With PBEsol, we obtain for Fe2Co4Si3Ge [Pmm2] a lattice constant a of 3.730 Å, a b lattice parameter of 4.827 Å, a lattice constant c of 6.507 Å, a mass per unit volume of 7.148 g/cm³, a mean NN distance of 2.342 Å and a d_min(Si–first shell) of 2.300 Å.

Calculations on CaCd2P2 [P-3m1] (ε_biax = -1% in the (0001) plane) with PET-MAD-S 1.6 (machine-learned potential) yield an E(ε) − E(0) of 1.940 meV/atom and a mean biaxial stress (tension positive) of -1.406 GPa.

With r²SCAN, we obtain for PbCd2SnSe4 [Fmmm] a volume per atom of 25.7 Å3/atom.

With HSE06, we obtain for Sn2ZrO4 [P4_2/mbc] a calculated lowest direct band-gap energy E_dir of 2.716 eV, a Voigt–Reuss–Hill shear modulus of 21.30 GPa, a VRH Young's modulus of 57.25 GPa, an elastic tensor component C11 of 67.78 GPa, an elastic tensor component C12 of 62.04 GPa and an elastic tensor component C13 of 32.28 GPa.

With SCAN, we obtain for Ba3IrO6 [C2/m] a largest local magnetic moment (spin contribution) of 0.000 μ_B.

Calculations on Hg3SnSe2Br6 [C2/m] with GLLB-SC yield a hole effective mass m_h* harmonically averaged over directions of 0.990 m₀.

With r²SCAN, we obtain for Y3SiN [Cmcm] (ε_biax = +0.5% in the (001) plane) a lattice constant a of 3.736 Å, a b lattice parameter of 12.25 Å, a lattice constant c of 9.241 Å, a mass per unit volume of 4.850 g/cm³, a mean NN distance of 2.549 Å and a d_min(Y–first shell) of 2.420 Å.

Calculations on Au2Cu [Cmmm] with PET-MAD-S 1.6 (machine-learned potential) yield a volume per atom of 15.8 Å3/atom.

Calculations on Pb3Hg2S4Te [R3m] (P = 6 GPa) with TM yield a N(E) within ~0.2 eV of E_F of 0.066 states/eV per atom.

Calculations on Rb2LiCdF6 [Fm-3m] (ε_biax = +1% in the (001) plane) with OFR2 yield a N(E) within ~0.2 eV of E_F of 0.745 states/eV per atom.

Calculations on FeOI [P2/c] with vdW-DF-C09 yield a magnetization M of 0.00 μ_B/atom.

With rVV10, we obtain for Hf2TiV2Se10 [P-3m1] (remark: without LO-TO splitting) a highest Γ-point phonon frequency of 277 cm⁻¹.

With r²SCAN, we obtain for LaPtGa2 [Cmcm] a N(E) within ~0.2 eV of E_F of 0.585 states/eV per atom.

With HSE06, we obtain for Ca4Mg4Si3Ge [I4mm] (ε_biax = +1.5% in the (001) plane) a lattice constant a of 6.296 Å, a lattice constant c of 14.48 Å, a mass per unit volume of 2.398 g/cm³, a mean NN distance of 2.876 Å, a d_min(Mg–first shell) of 2.771 Å and a longest Mg bond length in the first coordination shell of 3.352 Å.

In the lab, unstrained Rb2Cu2TiS4 (P42/mcm) shows a band gap of 2.19 eV (optical absorption). Calculations on Rb2Cu2TiS4 [P4_2/mcm] (+1% biaxial (001) strain at constant perpendicular cell length) with r²SCAN yield a calculated energy band gap of 1.90 eV.

With LDA+SOC, we obtain for VFe3 [I4/mmm] (remark: doubtful) a N(E) within ~0.2 eV of E_F of 0.966 states/eV per atom, a largest local magnetic moment (spin contribution) of 2.132 μ_B and a largest orbital moment magnitude on any atom of 0.062 μ_B.